Computed values

The (100) surface of Cu3Al4 (space group C2/m) (film 13.1 angstroms in thickness) was studied in DFT (PBE), where its surface energy γ equals 1.0 J m⁻².
ScNbAlGaSb2 (space group Cm) was studied in r2SCAN meta-GGA (remark: doubtful: it includes the strain energy of another functional's geometry), where its enthalpy of mixing ΔH_mix from the Amm2 end members ScNbGa2Sb2 and ScNbAl2Sb2 equals 3.260 meV per atom.
Neutral Vac_Sb (next to 6 Te) in a sheet of Sb2SeTe2 (35-atom host supercell) was studied in DFT (PBEsol) (remark: doubtful: the moment doesn't fit the electron count, so bands are partly filled on this k-mesh), where its calculated largest energy gap near the Fermi level equals 0.697 eV and its calculated energy of the lowest unoccupied state relative to the highest occupied state equals 0.000 eV.
Ti_Ta in TaMoCo3Ni3 (space group Amm2) (1/4 substitution) was studied in DFT (PBE), where its density of states N(E) averaged over approximately EF ± 0.4 eV equals 0.793 states/eV per atom.
Within rSCAN, a nanosheet of GeBiSbTe4 (space group R3m) (2L) (remark: doubtful) is found to have an E_vac − E_CBM of 4.1 eV.
Within DFT (PBEsol), B1 LaN is found to have a volume per atom of 18 A^3/atom. In the lab, it shows a volume of 18.62 Å³/atom (diffraction).
Within WC, the (111) surface of AuCu3-type YSn3 (space group Pm-3m) (film 5.4 angstroms in thickness) is found to have a calculated energy gap of 0.0 eV.
Within r2SCAN meta-GGA, the (110) surface of SrCaOsH6 (space group F-43m) (film 7.8 angstroms in thickness) is found to have a surface energy γ of 0.8 J m⁻².
Within HSEsol, ordered BaZr0.5Ti0.5O3 (space group Amm2) is found to have a calculated largest energy gap near the Fermi level of 4.268 eV and a calculated energy of the lowest unoccupied state relative to the highest occupied state of 4.268 eV. In the lab, BaZr0.5Ti0.5O3 (alloy, Pm-3m) shows a band gap of 3.3 eV (diffuse reflectance).
Within DFT (PBEsol), Al5PAs4 (space group I-4m2) is found to have a lowest zone-center optical phonon frequency (negative if imaginary) of 71.65 cm⁻¹, a ⟨ε∞⟩ of 9.323 and an orientationally averaged refractive index in the long-wavelength limit of 3.053.
Neutral Nb_Si (site 1 of 2) in ordered Ta0.5Nb0.5SiC2 (space group P3m1) (32-atom cell, chemical potentials of the pure elements) was studied in r2SCAN meta-GGA, where its formation energy E_f equals 0.1 eV.
The (11-20) surface of InGa2As3 (space group P3m1) (4.2 Å film) was studied in WC (remark: doubtful: it includes the strain energy of another functional's geometry), where its surface energy γ equals 0.5 J m⁻².
The (11-20) surface of Al4P2S3 (space group P-6m2) (film 11.3 angstroms in thickness) was studied in vdW-DF-cx (remark: doubtful: it includes the strain energy of another functional's geometry), where its surface energy γ equals 0.9 J m⁻².
Within DFT (PBEsol), the (001) surface of LuAgSe2 (space group P212121) (20.1 Å film) is found to have an E_vac − E_CBM of 4.8 eV.
Within PET-MAD-S 1.6 (machine-learned potential), ordered In0.5Ga0.5P0.5Sb0.5 (space group R3m) is found to have a volume per atom of 27 A^3/atom.
ScGaO3 (space group C2/m) was studied in DFT-LDA (remark: doubtful), where its hole eff. mass (directional harmonic avg.) equals 1.369 mₑ.